Computed values

When AsS4Tl3 fangite is calculated with DFT (LDA), the mean atomic volume is 25 Å³/atom. Experiment gives it a volume of 27.39 Å³/atom (diffraction).
We ran vdW-DF3-opt2 on monoclinic LaO4V and found that its mean atomic volume is 14 Å³/atom. Measurements on it find a volume of 13.90 Å³/atom (293 K, diffraction).
We ran PBE+D3 on L21 Cu2NiSn and found that its mean atomic volume is 13 Å³/atom. As measured, it has a volume of 13.26 Å³/atom (diffraction).
When hexagonal Lu5Sn3 in P6_3/mcm is calculated with PBE+D3, the mean atomic volume is 26 Å³/atom.